ZrCu₂Zn in Fm-3m by DFT-r2SCAN -> density 8.06 g/cm³, energy above the lowest-energy combination of other phases -8 meV/atom, crystal binding energy relative to isolated atoms 3.98 eV atom⁻¹, DOS at the Fermi level 0.31 per eV per atom
Nb₄MoSb₂Te₂ in C2/m by r2SCAN+rVV10 -> volume per atom 21 Å³ per atom
KNa₄Cl₅ in I4/m by G₀W₀@r2SCAN -> calculated minimum direct gap minus fundamental gap from G0W0, excluding exciton binding 0.00 eV
Na₅SbS₄Br₂ in Amm2 by DFT-PBEsol -> total magnetic moment per atom 0.0 μB per atom
Sr₆PbSn₂Se₉ in Cm by r2SCAN+rVV10 -> density 5.21 g/cm³, energy above the lowest-energy combination of other phases 27 meV/atom, crystal binding energy relative to isolated atoms 4.30 eV atom⁻¹
Os4B4H in P-3m1 by DFT-r2SCAN -> attenuation length at a wavelength of 30.4 nm from time-dependent DFT 22.1 nm, attenuation length at a wavelength of 58.4 nm from time-dependent DFT 4.6 nm, 30.4 nm reflectivity calculated with time-dependent DFT 1.74 %, 58.4 nm reflectivity calculated with time-dependent DFT 41.9 %
MnO(OH) in Pmn2₁ by r2SCAN+rVV10 -> volume per atom 8 Å³ per atom; vs experimental value: MnO(OH) (Pnma): volume 8.72 Å³/atom (diffraction)
defect chalcopyrite HgGa₂Se₄ by r2SCAN+rVV10 -> lowest Γ-point optical vibrational wavenumber 49 cm-1, ω_max(Γ) with LO–TO splitting 274 cm-1, 1/ε∞ − 1/ε_0 0.0502
Sr₂IrTaO₆ in P2₁/c by DFT-r2SCAN -> total magnetic moment per atom 0.0 μB per atom
Ca₂Co₂AlC in Immm by DFT-r2SCAN -> heat of formation -0.1 eV atom⁻¹
LiNi₂Al₄ in R-3m by DFT-r2SCAN -> heat of formation -0.5 eV atom⁻¹
HfNF in P2₁/c by DFT-HSE06 -> volume per atom 12 Å³ per atom
Na₂Sn₂O₃ in P1 by DFT-r2SCAN -> volume per atom 18 Å³ per atom
K₂PdPb in Fm-3m by DFT-r2SCAN -> density 5.12 g/cm³, energy above the lowest-energy combination of other phases 505 meV/atom, DOS at the Fermi level 1.07 per eV per atom
HgTaS₂ in P-6m2 by DFT-HSE06 -> volume per atom 23 Å³ per atom
ZrRu₂Be in Fm-3m by DFT (LDA) -> density 9.21 g/cm³, DOS at the Fermi level 0.99 per eV per atom